{"formula": "SrAl2Te4", "sg": "P4/nbm, #125", "xc": "DFT-LDA", "CBM effective mass [m₀]": 0.26}
{"formula": "VTi2SiC4", "sg": "P3m1, #156", "case": "-0.5% uniaxial deformation along [11-20]", "xc": "HSE06 hybrid DFT", "computed bandgap [eV]": 0.00}
{"formula": "ZnTe", "sg": "P6_422, #181", "xc": "DFT-LDA", "atomic volume [Å³ per atom]": 24.3, "expt.": "ZnTe (F-43m): volume = 28.22 Å³/atom (diffraction)"}
{"formula": "MgCdHg4Te6", "sg": "P3m1", "case": "+0.5% biaxial strain in the (0001) plane", "xc": "PET-OMat-S (machine-learned potential)", "strain energy per atom [meV/atom]": 0.385, "average in-plane stress (tensile positive) [GPa]": 0.339}
{"formula": "Pb2HgSnTe4", "sg": "P4mm, #99", "xc": "HSE06 hybrid DFT", "ΔE_f [eV/atom]": -0.29}
{"formula": "Mg2ScTaO6", "sg": "R3, #146", "xc": "DFT (PBEsol)", "remark": "without LO-TO splitting", "highest-frequency Γ mode without LO–TO splitting [cm^-1]": 777}
{"formula": "HfAs2O6F2", "sg": "P-3m1, #164", "xc": "SevenNet-0+D3(BJ) (machine-learned potential)", "frequency of the lowest Γ-point optical mode (negative values denote imaginary frequencies) [cm^-1]": -53.05}
{"formula": "Rb3K3OS2", "sg": "Fmm2, #42", "xc": "DFT (PBEsol)", "atomic volume [Å³ per atom]": 28.4}
{"formula": "YIrCoO6", "sg": "P312, #149", "xc": "HSE06 hybrid DFT", "remark": "not the ground state", "atomic volume [Å³ per atom]": 11.6}
{"formula": "MgTi2Sn", "sg": "P4/mmm, #123", "xc": "DFT-LDA", "frequency of the lowest Γ-point optical mode (negative values denote imaginary frequencies) [cm^-1]": 173.6}
{"formula": "Ta2W2Nb", "sg": "I4mm, #107", "xc": "r2SCAN meta-GGA", "ΔE_f [eV/atom]": -0.07}
{"formula": "Ga", "sg": "R-3m", "xc": "DFT (PBEsol)", "computed bandgap [eV]": 0.00, "expt.": "Ga (Cmce): band gap = 0 eV (a metal, no gap)"}
{"formula": "Rb2Na2Mg3ZnAs4", "sg": "Fmm2, #42", "xc": "rev-vdW-DF2", "CBM effective mass [m₀]": 0.08}
{"formula": "Bi2O2S", "sg": "Pnnm, #58", "case": "-0.5% uniaxial deformation along [001]", "xc": "HSE06 hybrid DFT", "maximum first-shell S–neighbour separation r_max [Å]": 3.920}
{"formula": "PbCd3Se2Te2", "sg": "Amm2, #38", "xc": "r2SCAN meta-GGA", "m_h* (harmonic average over directions) [m₀]": 0.687}
{"formula": "SrCu2O4", "sg": "I4_1/a, #88", "xc": "DFT (PBEsol)", "atomic volume [Å³ per atom]": 11.9}
{"formula": "AlGaSe5", "sg": "I-4, #82", "xc": "DFT-LDA", "ΔE_f [eV/atom]": -0.48}
{"formula": "InTeS", "sg": "Cmcm, #63", "case": "under 3 GPa pressure", "xc": "WC", "computed bandgap [eV]": 0.00}
{"formula": "TiIrAl", "sg": "P-62m", "xc": "HSE06 hybrid DFT", "density of states N(E) averaged over approximately E_F ± 0.2 eV [states/eV per atom]": 0.055}
{"formula": "InFeB2O6", "sg": "R-3", "case": "-1% uniaxial strain along [11-20]", "xc": "r2SCAN meta-GGA", "remark": "not the ground state; without LO-TO splitting", "highest-frequency Γ mode without LO–TO splitting [cm^-1]": 1239}
{"formula": "Ti3Au", "sg": "I4/mmm, #139", "xc": "HISS", "computed bandgap [eV]": 0.00, "expt.": "Ti3Au (A15, Pm-3n): band gap = 0 eV (a metal, no gap)"}
{"formula": "LiAgGa2S4", "sg": "I-4, #82", "xc": "MACE-MPA-0 (machine-learned potential)", "frequency of the lowest Γ-point optical mode (negative values denote imaginary frequencies) [cm^-1]": 55.30}
{"formula": "BaAu2Cu3", "sg": "P6/mmm, #191", "xc": "r2SCAN meta-GGA", "density of states N(E) averaged over approximately E_F ± 0.2 eV [states/eV per atom]": 0.377, "orientationally averaged unscreened plasma frequency [eV]": 5.380, "free-carrier plasma energy in the ab plane [eV]": 4.197, "ω_p ∥ c [eV]": 7.183, "bulk resistivity × MFP, directional mean [10⁻¹⁶ Ω m²]": 13.55, "bulk resistivity × MFP, basal plane [10⁻¹⁶ Ω m²]": 20.55}
{"formula": "SrPbSSe", "sg": "R3m, #160", "xc": "HSE06 hybrid DFT", "computed bandgap [eV]": 2.30}
{"formula": "CaP4", "sg": "P2_1/c, #14", "xc": "r2SCAN meta-GGA", "computed min. direct gap [eV]": 1.173}
{"formula": "HfTeH2", "sg": "R3m, #160", "xc": "r2SCAN meta-GGA", "CBM effective mass [m₀]": 0.29}
{"formula": "ZnIr2Ga", "sg": "Fm-3m, #225", "case": "same cell size and shape as ZnCo2Ga", "xc": "HSE06 hybrid DFT", "remark": "without LO-TO splitting", "highest-frequency Γ mode without LO–TO splitting [cm^-1]": 307}
{"formula": "LaBiCu2O2Te2", "sg": "P4mm, #99", "xc": "MACE-MPA-0 (machine-learned potential)", "atomic volume [Å³ per atom]": 20.3}
{"formula": "KNa2Sb", "sg": "Fm-3m, #225", "case": "-1.6% (001) biaxial strain", "xc": "GW (G0W0@PBE)", "computed min. direct gap [eV]": 1.658, "expt.": "unstrained KNa2Sb (Fm-3m): band gap = 1.0 eV"}
{"formula": "PbRuF6", "sg": "R-3, #148", "case": "same cell size and shape as PbMnF6", "xc": "BEEF-vdW", "density of states N(E) averaged over approximately E_F ± 0.2 eV [states/eV per atom]": 0.684, "spin polarization near the Fermi level [%]": -100, "highest spin moment of any atom [Bohr magnetons]": 1.530}
{"formula": "CaPbScIn", "sg": "F-43m, #216", "xc": "HSE06 hybrid DFT", "density of states N(E) averaged over approximately E_F ± 0.2 eV [states/eV per atom]": 0.528, "average v_F [10⁵ m/s]": 7.572}
{"formula": "ordered In0.4Al0.6P", "sg": "I-4m2, #119", "case": "under 1 GPa pressure", "xc": "GFN1-xTB (tight binding)", "frequency of the lowest Γ-point optical mode (negative values denote imaginary frequencies) [cm^-1]": 48.59}